First-principles data

| compound | symmetry | theory | remark | ΔEf [eV atom⁻¹] | expt. |
|---|---|---|---|---|---|
| RhY | P63/mmc, #194 | optB88-vdW | - | -0.83 | RhY (Pm-3m): formation enthalpy -152.2 kJ/mol (powder, direct synthesis calorimetry at 1473 K) |
| ordered InP0.4As0.2Sb0.4 | R3m, #160 | PBEsol | - | -0.11 | - |
| Cu2Zn | Fd-3m, #227 | PET-OMat-S (machine-learned potential) | - | 0.03 | - |
| Ba4O9Ta2 | P63/m, #176 | optPBE-vdW | doubtful: it includes the strain energy of another functional's geometry | -3.22 | - |
| NbTe4W | P2/m, #10 | PET-OMAD-S (machine-learned potential) | doubtful: it includes the strain energy of another functional's geometry | -0.13 | - |
| Hf3TaS6Se2 | C2/m | optB88-vdW | - | -1.60 | - |
| AlAuHf | P-6m2, #187 | PBEsol | - | -0.59 | - |
| Au2V3 | I4/mmm, #139 | r2SCAN | - | -0.10 | - |
| Ta3Rh5 | Cmmm | r2SCAN+rVV10 | - | -0.56 | - |
| In2O5SeSr3 | P4/mmm, #123 | PBEsol | - | -2.10 | - |
| ordered MgS0.25Te0.25Se0.5 | Amm2, #38 | PBEsol | - | -1.13 | - |
| GaLa2Te | Cmcm, #63 | r2SCAN+D4 | - | -1.25 | - |